First-principles data

crystal & symmetry & system & method & result & experimental value \\
\hline
Sc2MnNi3 & Cmmm & +1.6% uniaxial strain along [001] & DFT (r2SCAN) & DOS near E$_F$ (about ±0.2 eV) 0.687 states/eV per atom; spin polarisation in the vicinity of the Fermi level -26.29 %; maximum site-projected spin moment 3.763 Bohr magnetons & - \\
UCu$_2$Si$_2$ & I4/mmm & - & DFT (PBEsol) & calculated E$_g$ 0.00 eV & band gap = 0 eV (a metal, no gap) \\
BaScRhO$_6$ & P-31c & -3% biaxial strain in (0001), no Poisson relaxation & DFT (PBEsol) & DOS near E$_F$ (about ±0.4 eV) 0.616 states/eV per atom; spin polarisation in the vicinity of the Fermi level 22.68 %; maximum site-projected spin moment 0.704 Bohr magnetons; total energy per atom referenced to zero strain 21.55 meV/atom; avg. in-plane stress (+ = tension) -7.711 GPa & - \\
BiTiF$_6$ & R-3 & - & hybrid DFT (HSE06) & magnetization M 0.12 Bohr magnetons per atom & - \\
Hf$_3$In$_2$ & R-3m & - & PET-OMat-S (machine-learned potential) & cell volume per atom 22.0 Å³/atom & - \\
MgGeIn$_2$O$_5$ & P3m1 & - & r2SCAN+rVV10 & calculated E$_g$ 1.31 eV & - \\
FePt$_7$Si$_2$ & I4/mmm & - & MACE-MPA-0 (machine-learned potential) & min. optical phonon freq. at Γ (imag. as negative) 59.05 cm^-1 & - \\
FeCo8 & I4/mmm & - & DFT (PBEsol) & DOS near E$_F$ (about ±0.2 eV) 1.044 states/eV per atom; spin polarisation in the vicinity of the Fermi level -68.83 %; G$_{Hill}$ 109.8 GPa; Young's modulus (Voigt–Reuss–Hill average) 285.7 GPa; elastic constant C$_{11}$ 414.1 GPa; elastic constant C$_{12}$ 106.9 GPa & - \\